DFT results

Experiment gives AuCu (P4/mmm) a formation enthalpy of -18 kJ/mol (320 K). At the BLYP level, L11 AuCu (remark: doubtful: it includes the strain energy of another functional's geometry) shows an enthalpy of formation of 0.11 eV per atom.

According to MS-B86bl, Br substituting for S in Cd4HgSTe4 (R3m) (1 in 4) (remark: doubtful: it includes the strain energy of another functional's geometry) has an energy of substitution of 0.22 eV.

According to MS-B86bl, the S_Se defect (site 2 of 2) in AsBiSc4Se2 (P2/m, monoclinic) (1/8 substitution) has an electronic density of states near the Fermi level (within about 0.4 eV) of 0.414 states/eV per atom.

At the HSE03 level, a (110) slab of CuRhTi (I4mm, tetragonal) (11.1-Å-thick slab) (remark: doubtful: it includes the strain energy of another functional's geometry) shows a surface energy per unit area of 1.96 J m-2.

At the DD-PBE0 level, the Se_S defect (site 5 of 6) in Cd2S3Zn (Cm, monoclinic) (1/18 substitution) shows a calculated maximum gap around the Fermi energy of 2.628 eV and a calculated energy gap between occupied and unoccupied states of 2.628 eV.

According to r2SCAN, Co2GeMn4Si (P-4m2, tetragonal) (remark: doubtful) has a density ρ of 7.792 g/cm³, a mean nearest-neighbour distance of 2.465 Å, an average distance from Ge to its 8 nearest neighbors of 2.495 Å and an average distance from Si to its 8 nearest neighbors of 2.456 Å.

According to SevenNet-0 (machine-learned potential), silicon-site vanadium in Cu2HgS4Si (Pmn21, orthorhombic) (1/4 substitution) has an energy of substitution of -0.36 eV.

According to HSE06, CuMgO7P2 (C2/c, monoclinic) has an average distance from Mg to its 4 nearest neighbors of 2.015 Å.

At the PBEsol level, the Ge_C defect (site 5 of 8) in C2SiTa (Cm, monoclinic) (1/24 substitution) (remark: doubtful: it relaxed to a cell whose proportions differ from the given one's by over 8%) shows an electronic density of states near the Fermi level (within about 0.4 eV) of 0.362 states/eV per atom.

According to HSE06, the W_Ta defect (site 2 of 4) in CN2NbTa2 (Cm, monoclinic) (1/12 substitution) has an electronic density of states near the Fermi level (within about 0.4 eV) of 0.314 states/eV per atom.

When LaInO3 (Pnma) is measured, the volume is 13.97 Å³/atom (295 K, diffraction). According to r2SCAN, orthorhombic LaInO3 (Pnma) has a mean atomic volume of 14.1 Å3/atom.

At the r2SCAN level, the B_N defect in NZnZr2 (P63/mmc, hexagonal) (5.56% B doping) shows a lattice constant a of 3.285 Å, a cell parameter along the c axis of 14.03 Å, a mean dopant–neighbour distance over the 6 closest atoms of 2.324 Å and a relative change in volume per atom of 0.582 %.

At the HSE06 level, a neutral K vacancy (3-fold site) in K2PbSnAs2 (P3m1) (24-atom cell) (remark: doubtful: the moment doesn't fit the electron count, so bands are partly filled on this k-mesh) shows a calculated maximum gap around the Fermi energy of 0.456 eV, a calculated energy gap between occupied and unoccupied states of 0.000 eV, a total spin magnetic moment of the cell of 0.500 μB and a largest local spin magnetic moment μ_spin of 0.038 μB.

According to r2SCAN+SOC, Nb2S8TaW (R3m, rhombohedral) has an electronic density of states near the Fermi level (within about 0.4 eV) of 0.502 states/eV per atom.

According to HISS, a (110) slab of ordered Cd0.5Hg0.5S (I-42d, tetragonal) (4.1-Å-thick slab) has a calculated lowest direct band-gap energy E_dir of 2.882 eV.

At the HSE06 level, Ag2Ca3N2Rh2Sr (Fmmm, orthorhombic) shows a calculated energy gap of 0.00 eV.

At the AM05 level, Ge substituting for Si in CaNi3Si2 (P6/mmm) (1 in 12) shows an electronic density of states near the Fermi level (within about 0.4 eV) of 0.561 states/eV per atom.

At the r2SCAN+rVV10 level, Bi2SSe2 (R3m) shows a directional harmonic mean hole mass ⟨1/m_h*⟩⁻¹ of 0.499 mₑ.

At the TASK level, a (001) slab of ordered Sn0.5Ge0.25Si0.25 (P21/m, monoclinic) (20.9 Å slab, dangling bonds saturated with H) shows an electron affinity χ of 3.74 eV.

At the MACE-MPA-0 (machine-learned potential) level, P3SbSr4Zn2 (Cm, monoclinic) shows an isotropic aggregate V_S of 2.214 km/s and a θ_D^el of 244.8 K.

According to r2SCAN, the neutral V_Al defect in Al2C3N3Zr8 (P-3m1, trigonal) (48-site supercell) has an electronic density of states near the Fermi level (within about 0.4 eV) of 0.332 states/eV per atom.

At the PBEsol level, Mo10PSi5 (I422, tetragonal) shows an electronic density of states near the Fermi level (within about 0.4 eV) of 0.700 states/eV per atom.

At the HSE06 level, a (010) slab of Ba6N2P (C2/m, monoclinic) (6.2-Å-thick slab) shows an electronic density of states near the Fermi level (within about 0.2 eV) of 0.385 states/eV per atom.

At the mBEEF level, a two-dimensional (2D) nanosheet of ordered In0.5Ga0.5S (Cm, monoclinic) (1 layer thick) (remark: doubtful: it includes the strain energy of another functional's geometry) shows an enthalpy of formation of -0.60 eV per atom.